Ti3NbAl2C2 (titanium niobium aluminum carbide) [P3m1] was studied in r²SCAN (remark: without LO-TO splitting), where its maximum zone-center phonon frequency (no LO-TO splitting) equals 654 cm⁻¹.

Within r²SCAN, YNi2GeAs [Fmm2] is found to have a computed bandgap energy of 0.00 eV.

Within HSE, ordered In0.4Ga0.4Al0.2As [Imm2] (in the In2Ga2AlP5 lattice) is found to have a computed direct gap E_g,dir of 1.558 eV.

ordered Cd0.5Zn0.5Te [Pmc2_1] (sheared by +1.5% between the [100] and [001] axes) was studied in GGA-PBEsol, where its lowest zone-centre optic mode frequency (negative when imaginary) equals 29.57 cm⁻¹.

Within GGA-PBEsol, LiInS2 (lithium thioindate) [R3m] is found to have a bulk modulus K of 37 GPa.

Within r²SCAN, In2P2S2Te5Se [P1] (-0.5% uniaxial strain along [010]) is found to have a computed direct gap E_g,dir of 0.970 eV.

Within r²SCAN, ordered Sn0.5Ge1.5C [P3m1] (+1.6% (0001) biaxial strain, out-of-plane dimension fixed) is found to have a lowest zone-centre optic mode frequency (negative when imaginary) of 73.57 cm⁻¹.

Within GFN1-xTB (tight binding), ordered In0.25Ga0.25Al0.5P0.75Sb0.25 [Cm] is found to have a v_t (polycrystal) of 2.647 km s⁻¹ and an elastic-constant Debye temperature T_D of 308.6 K.

Within PBEsol+SOC, the Ta-Rh-Co compound TaRhCo [P6_3/mmc] ((0001) biaxial strain, ε = +1.5%) is found to have an electronic DOS in a window of about ±0.2 eV centered on the Fermi energy of 0.959 states/eV per atom.

Within r²SCAN, the Ca-La-In compound CaLaIn4 [Imm2] (-3% uniaxial deformation along [100], cell otherwise fixed) is found to have a mean distance to the closest neighbouring atom of 3.040 Å, a minimum distance from Ca to its nearest neighbors of 3.378 Å and a longest center-to-vertex distance in the Ca coordination polyhedron of 3.454 Å.

ordered Mg0.5Zn0.5Se [R3m] ((0001) biaxial strain, ε = -3.6%) was studied in GGA-PBEsol, where its V/N equals 23.1 Å^3/atom.

Within r²SCAN, Tl2AsBi [I-42d] is found to have a mass density of 8.073 g cm⁻³, a mean distance to the closest neighbouring atom of 2.795 Å, an a-axis length of 6.606 Å, a unit cell dimension c of 13.06 Å and a ⟨d_NN⟩ (Tl site, 4-fold coordination) of 2.854 Å.

the Nb-Mo-Co compound Nb2MoCo [P4/mmm] (uniaxial strain ∥ [001]: +1.2%) was studied in SevenNet-l3i5 (machine-learned potential), where its strain energy equals 0.501 meV/atom and its applied uniaxial stress (σ > 0 for tension) equals 0.808 GPa.

ScRh3 [P63/mmc] was studied in HSE, where its enthalpy of formation equals -0.76 eV per atom. Experimentally, ScRh3 (Pm-3m) has a formation enthalpy of -206.8 kJ/mol (powder, direct synthesis calorimetry).

SrZn2SnSi (strontium zinc tin silicide) [I4mm] (in the SrZn2GaSi lattice) was studied in LDA, where its electronic DOS in a window of about ±0.2 eV centered on the Fermi energy equals 0.280 states/eV per atom.

ordered CdS0.2Se0.2Te0.6 [R3m] was studied in PET-MAD-S 1.6 (machine-learned potential), where its bulk modulus K equals 42 GPa.

ScZr2Zn6 [P6/mmm] was studied in HSE, where its electronic DOS in a window of about ±0.2 eV centered on the Fermi energy equals 0.471 states/eV per atom.

β-TaNO was studied in GGA-PBEsol, where its bulk modulus K equals 291 GPa.

Ni2Si3 [P63/mmc] was studied in r²SCAN, where its a-axis length equals 3.654 Å, its unit cell dimension c equals 11.07 Å, its mass density equals 5.230 g cm⁻³ and its mean distance to the closest neighbouring atom equals 2.309 Å.

ordered AlSI0.25Cl0.25Br0.5 [P1] was studied in rVV10 (remark: doubtful), where its directionally averaged hole effective mass (harmonic mean) equals 1.330 mₑ.

TaTi3CN [Imm2] was studied in r2SCAN+SOC, where its enthalpy of formation equals -1.03 eV per atom.

Within GGA-PBEsol, Mo2RuNi [Pmm2] is found to have an energy difference ΔE with respect to the P4/mmm phase of 46.88 meV/atom, a polycrystalline Poisson's ratio ν (Hill average) of 0.330, a polycrystalline longitudinal sound velocity of 6.298 km s⁻¹, a v_t (polycrystal) of 3.170 km s⁻¹ and an elastic-constant Debye temperature T_D of 443.5 K.

Within LDA, LaNbO4 [I41/a] is found to have a V/N of 13.4 Å^3/atom. Experiment gives LaNbO4 (C2/c) a volume of 13.95 Å³/atom (diffraction).

Within HSE, Mg3CuAl3Ge2 [P-62m] (remark: doubtful: it includes the strain energy of another functional's geometry) is found to have an enthalpy of formation of -0.18 eV per atom.

Within r2SCANh+SOC, Mg2Zn5S5Te2 [R3m] is found to have a computed bandgap energy of 1.03 eV.

M'-type gadolinium tantalate (+2% (001) biaxial strain, out-of-plane dimension fixed) was studied in GGA-PBEsol, where its mean distance to the closest neighbouring atom equals 1.994 Å, its minimum distance from Gd to its nearest neighbors equals 2.311 Å and its longest center-to-vertex distance in the Gd coordination polyhedron equals 2.624 Å.

AlSiCN [P3m1] (under 4 GPa pressure) was studied in r²SCAN, where its lowest zone-centre optic mode frequency (negative when imaginary) equals 258.3 cm⁻¹, its average lattice thermal conductivity at 300 K equals 341.9 W/(m K), its lattice contribution to the thermal conductivity normal to the c axis at 300 K equals 380.3 W/(m K), its c-axis lattice thermal conductivity at 300 K equals 265.2 W/(m K) and its average lattice thermal conductivity of the isotopically pure crystal at 300 K equals 353.7 W/(m K).

Within LDA, rutile germania [P4_2/mnm] (uniaxial strain ∥ [001]: +1.6%) is found to have a computed direct gap E_g,dir of 1.111 eV. Experiment gives unstrained GeO2 (rutile, P42/mnm) a band gap of 4.68 eV (10 K, optical absorption).

PbTi2SnO6 (lead titanium tin oxide) [Amm2] ((001) biaxial strain, ε = +1.2%) was studied in r²SCAN (remark: doubtful: two programs disagree under PBEsol), where its unit cell dimension c equals 8.992 Å.

the Nb-Zn compound Nb5Zn [P-62m] (in the Zr5Zn lattice) was studied in OFR2, where its electronic DOS in a window of about ±0.2 eV centered on the Fermi energy equals 1.420 states/eV per atom.

Within r2SCAN+rVV10, PbCd5Se6 (lead cadmium selenide) [C2/m] (in the PbSn5Se6 lattice) (remark: doubtful: a control may not isolate what it is meant to, or may not be quite as described) is found to have a computed bandgap energy of 0.83 eV.

Within HSE, ordered Hf0.5Zr0.5Mo2 [F-43m] (in the HfZrCo4 lattice) is found to have a lowest zone-centre optic mode frequency (negative when imaginary) of 181.4 cm⁻¹.